Simulation summary

formula & symmetry & theory & V/N [Å³ per atom] & expt. \\
\hline
InGa$_{4}$P$_{3}$As$_{2}$ & Imm2 & GFN1-xTB (tight binding) & 23.3 & - \\
Ru2Ir3Zn & P4/mmm & PET-OMat-S (machine-learned potential) & 14.2 & - \\
titanium aluminum indium oxide Ti$_{6}$AlInO$_{2}$ & Amm2 & DFT-PBEsol & 14.0 & - \\
cesium potassium palladium hydride CsKPdH$_{2}$ & I4mm & DFT (LDA) & 21.7 & - \\
intermetallic Ti$_{4}$VIr$_{3}$ & I4/mmm & DFT (r2SCAN) & 14.7 & - \\
In$_{2}$PbGeTe$_{2}$ & Cm & rVV10 & 36.3 & - \\
CuGePSe & R3m & DFT (r2SCAN) & 20.3 & - \\
yttrium platinum silicide YPt$_{2}$Si & Pnma & MACE-MPA-0 (machine-learned potential) & 17.7 & - \\
lutetium tin chloride Lu$_{2}$SnCl$_{2}$ & P-3m1 & DFT (LDA) & 24.6 & - \\
Ba$_{2}$Mg$_{2}$AsPO & Cmcm & SevenNet-l3i5 (machine-learned potential) & 24.1 & - \\
Na2MgCoF6 & R3 & DFT (r2SCAN) & 11.7 & - \\
intermetallic Mn$_{2}$NiPd & P4/mmm & DFT-PBEsol & 13.2 & - \\
RbNaLiAsCl$_{6}$ & R3 & DFT (r2SCAN) & 29.0 & - \\
BaRhO$_{6}$I & P312 & DFT-PBEsol & 15.1 & - \\
KNa7O4 & Imm2 & DFT (r2SCAN) & 17.3 & - \\
intermetallic NbCr$_{2}$W$_{2}$ & Cm & MACE-MPA-0 (machine-learned potential) & 14.8 & - \\
rhodium nickel platinum germanide Rh$_{2}$NiPtGe$_{2}$ & P-4m2 & optB86b-vdW & 15.4 & - \\
intermetallic W$_{5}$Mo & P4/mmm & EAM (force field) & 15.9 & - \\
calcium tungsten oxide CaWO$_{4}$ & I4$_{1}$/a & PET-OMat-S (machine-learned potential) & 13.6 & volume 13.03 Å³/atom (diffraction) \\
PtAu8Ag6 & R-3 & DFT (r2SCAN) & 17.7 & - \\
SnC$_{5}$Si$_{2}$ & I-4 & OFR2 & 10.3 & - \\
Bi$_{2}$TeSe$_{3}$Cl$_{8}$ & P1 & rev-vdW-DF2 & 30.5 & - \\
Ba2InSe4 & P21/m & PET-OMAD-S (machine-learned potential) & 30.5 & - \\
YNi4ZnSn2 & R-3m & SevenNet-0 (machine-learned potential) & 16.0 & - \\